{"formula": "LiAlB8", "sg": "Cmmm", "xc": "GGA-PBE", "volume per atom [Å³/atom]": 9.7}
{"formula": "alpha-MoCl3", "case": "element: Mo", "xc": "r2SCAN+U+V", "average U value from linear response theory with r²SCAN [eV]": 3.32, "average metal–ligand intersite Hubbard V from linear response (r2SCAN) [eV]": 0.21}
{"formula": "TlAg3Se2", "sg": "P-3m1", "xc": "HSE", "net spin moment [μB/atom]": 0.00}
{"formula": "Au3NbTe4", "sg": "P-43m", "xc": "r2SCAN+rVV10", "volume per atom [Å³/atom]": 29.9}
{"formula": "YFeS2", "sg": "I4122", "xc": "r²SCAN", "E_f [eV atom⁻¹]": -1.46}
{"formula": "Ba3Ti2Tc2O11", "sg": "Pm", "xc": "r2SCAN+U", "E_f [eV atom⁻¹]": -2.85}
{"formula": "Li2MgSiO4", "sg": "I-42m", "xc": "r²SCAN", "E_f [eV atom⁻¹]": -2.79}
{"formula": "BaPtTe", "sg": "P2_13", "xc": "HSE", "calculated band gap E_g [eV]": 0.78}
{"formula": "Mn2Rh2Al", "sg": "I4/mmm", "xc": "r²SCAN", "maximum local magnetic moment [μ_B]": 3.81, "μ_0M [T]": 0.00, "abs(P(E_F)) [%]": 0.0, "energy of the lowest non-ferromagnetic order relative to the ferromagnetic state [meV per magnetic atom]": -267}
{"formula": "NpSiO4", "sg": "I41/amd", "xc": "GGA-PBE", "net spin moment [μB/atom]": 0.50}
{"formula": "BaS3", "sg": "P-42_1m", "case": "start: r²SCAN", "xc": "G0W0 from r2SCAN", "smallest direct quasiparticle gap from G0W0 on top of r2SCAN [eV]": 3.06, "direct QP gap minus fundamental QP gap (G_0W_0 from r2SCAN) [eV]": 0.03, "experimental value": "BaS3 (P-421m): optical gap = 2.6 eV (give or take 0.1, at room temperature, from a Tauc plot of transmittance, on a polycrystalline film)"}
{"formula": "Mg(HF2)2", "sg": "P4/nbm", "xc": "r2SCAN+rVV10", "exfoliation energy normalised by in-plane area [meV Å⁻²]": 12.5}